- LuIrAl in P-62m, No. 189, -3.6% biaxial strain in the (0001) plane, other dimensions held: PET-OMAD-S (machine-learned potential) (remark: without LO-TO splitting) highest zone-center phonon frequency 412 cm-1
- CoNiAl4O8 in F-43m: DFT-PBEsol (remark: not the ground state; without LO-TO splitting) highest zone-center phonon frequency 746 cm-1
- C5H10CdN4O4S2 in P212121, No. 19, at 4 GPa: rVV10 (remark: without LO-TO splitting) highest zone-center phonon frequency 3443 cm-1
- Mg4CdS3Se2 in R3m, No. 160: PET-MAD-S 1.6 (machine-learned potential) (remark: without LO-TO splitting) highest zone-center phonon frequency 357 cm-1
- Nb3Cu in Pm-3n, No. 223: PET-OMat-S (machine-learned potential) (remark: without LO-TO splitting) highest zone-center phonon frequency 269 cm-1
- HfFeIr2 in P4/mmm, No. 123: DFT-r2SCAN (remark: doubtful: it relaxed to a cell whose proportions differ from the given one's by over 8%; without LO-TO splitting) highest zone-center phonon frequency 222 cm-1
- CoCu4Al2 in I4mm: MACE-MPA-0 (machine-learned potential) (remark: without LO-TO splitting) highest zone-center phonon frequency 270 cm-1
- Ag2Te3 in Fdd2, No. 43: DFT-PBEsol (remark: without LO-TO splitting) highest zone-center phonon frequency 166 cm-1
- CO2 in P42/mnm, No. 136, at 4 GPa: vdW-DF3-opt1 (remark: without LO-TO splitting) highest zone-center phonon frequency 2332 cm-1; vs expt.: CO2 (alpha-CO2 (cubic), Pa-3): highest zone-centre phonon 2344 cm⁻¹ (film, 65 K, infrared transmission spectroscopy)
- Ca2Au5Al2 in P4/mmm, No. 123: PET-OMAD-S (machine-learned potential) (remark: without LO-TO splitting) highest zone-center phonon frequency 340 cm-1
- ZnSiSbAs in I212121: PET-MAD-S 1.6 (machine-learned potential) (remark: without LO-TO splitting) highest zone-center phonon frequency 359 cm-1
- Sc4Co3 in R-3m, No. 166: DFT-HSE06 (remark: without LO-TO splitting) highest zone-center phonon frequency 282 cm-1
- RuPtNi2Ge2 in P4mm, No. 99: SevenNet-0 (machine-learned potential) (remark: without LO-TO splitting) highest zone-center phonon frequency 297 cm-1
- Ti3Co4Ag in R-3m, No. 166: DFT-PBEsol (remark: without LO-TO splitting) highest zone-center phonon frequency 303 cm-1
- BaAl2ZrO6 in R32, No. 155: DFT-PBEsol (remark: without LO-TO splitting) highest zone-center phonon frequency 750 cm-1
- AgHgPS2O2 in C2, No. 5: SG4 (remark: without LO-TO splitting) highest zone-center phonon frequency 1093 cm-1
- CsRbHg2SbP in P-3m1, No. 164: AM05 (remark: without LO-TO splitting) highest zone-center phonon frequency 174 cm-1
- HfZrS2Te2, two-dimensional crystal, +1% uniaxial strain in its plane, at right angles to a shortest lattice vector: CHGNet 0.3.0 (machine-learned potential) (remark: without LO-TO splitting) highest zone-center phonon frequency 239 cm-1
- Dy3Ag3Si2Ge in P-62m, No. 189: PET-OMat-S (machine-learned potential) (remark: without LO-TO splitting) highest zone-center phonon frequency 279 cm-1
- HfZrNi4 in P-3m1, No. 164: MACE-MPA-0 (machine-learned potential) (remark: without LO-TO splitting) highest zone-center phonon frequency 294 cm-1
- MgMnNi2N in P4/mmm, No. 123: MACE-MPA-0 (machine-learned potential) (remark: without LO-TO splitting) highest zone-center phonon frequency 549 cm-1
- Ca3Ag3BiP2 in P-6, No. 174: DFT (LDA) (remark: without LO-TO splitting) highest zone-center phonon frequency 252 cm-1
- Hf7Te in Fm-3m: DFT-PBEsol (remark: without LO-TO splitting) highest zone-center phonon frequency 158 cm-1
- Ba4AsTe2Br in I4/mmm, No. 139: PET-OMAD-S+D3(BJ) (machine-learned potential) (remark: without LO-TO splitting) highest zone-center phonon frequency 144 cm-1